{"formula": "monoclinic Ca₂H(BH₄)₃", "sg": "Pm", "xc": "r²SCAN", "total magnetic moment per atom [μ_B/atom]": 0.00}
{"formula": "stannite Cu₂ZnSiTe₄", "measured": "density = 5.77 g/cm³ (stannite, 300 K, X-ray)", "xc": "r²SCAN", "density [g cm⁻³]": 5.71, "energy relative to competing phases [meV per atom]": 9, "atomization energy per atom [eV/atom]": 3.11}
{"formula": "cubic NaCaN", "sg": "F-43m", "xc": "r²SCAN", "calculated energy band gap [eV]": 1.71}
{"formula": "triclinic CsAlGe₃O₈", "sg": "P-1", "xc": "r²SCAN", "density [g cm⁻³]": 4.67, "energy relative to competing phases [meV per atom]": 35, "atomization energy per atom [eV/atom]": 5.11}
{"formula": "monoclinic FeNbI₇", "sg": "Cm", "xc": "r²SCAN+U", "calculated E_g (direct) [eV]": 0.94}
{"formula": "tetragonal MnSbO₄", "sg": "I4₁md", "xc": "r²SCAN+rVV10", "density [g cm⁻³]": 6.11, "atomization energy per atom [eV/atom]": 4.79, "DOS at E_F [per eV per atom]": 0.125}
{"formula": "cubic vanadium(IV) bromide", "sg": "P-43m", "xc": "r²SCAN+U+rVV10", "calculated E_g (direct) [eV]": 0.61}
{"formula": "orthorhombic BaGdAuSe₃", "sg": "Cmcm", "measured": "volume = 26.25 Å³/atom (diffraction)", "xc": "r²SCAN", "mean atomic volume [Å³ per atom]": 27.3}
{"formula": "monoclinic PtAuF₆", "sg": "C2/m", "xc": "r²SCAN", "heat of formation [eV/atom]": -1.25}
{"formula": "orthorhombic Ca₂CrO₄", "sg": "Cmce", "case": "double counting: following, kelvin: 600", "xc": "PBEsol+DMFT at 600 K, paramagnetic", "paramagnetic bandgap E_g calculated with DMFT [eV]": 0.0, "DMFT mass enhancement": 3.7, "DMFT Sommerfeld coefficient per mole of formula units [mJ/(mol K²)]": 38.8, "max. long-lived local moment m_z (DMFT, PM phase) [Bohr magnetons]": 1.8, "largest instantaneous local magnetic moment along one axis from DMFT [Bohr magnetons]": 2.30}
{"formula": "tetragonal NaBaPO₄", "sg": "I-4", "xc": "GGA-PBE", "total magnetic moment per atom [μ_B/atom]": 0.00}
{"formula": "hexagonal Na₆LiSe₃F", "sg": "P6₃mc", "xc": "r²SCAN", "density [g cm⁻³]": 2.79, "energy relative to competing phases [meV per atom]": 111, "atomization energy per atom [eV/atom]": 3.00}
{"formula": "tetragonal HfTaTe", "sg": "P4/nmm", "xc": "r²SCAN+rVV10", "mean atomic volume [Å³ per atom]": 22.9}
{"formula": "orthorhombic bismuth orthoniobate", "sg": "Pnc2", "measured": "BiNbO4 (P-1): volume = 13.55 Å³/atom (diffraction)", "xc": "r²SCAN+U", "mean atomic volume [Å³ per atom]": 13.7}
{"formula": "triclinic CuMn₂F₆", "sg": "P-1", "xc": "r²SCAN+U", "total magnetic moment per atom [μ_B/atom]": 0.44}
{"formula": "tetragonal CsMn₄As₃", "sg": "P4/mmm", "xc": "r²SCAN", "density [g cm⁻³]": 5.04, "energy relative to competing phases [meV per atom]": -67, "atomization energy per atom [eV/atom]": 3.36}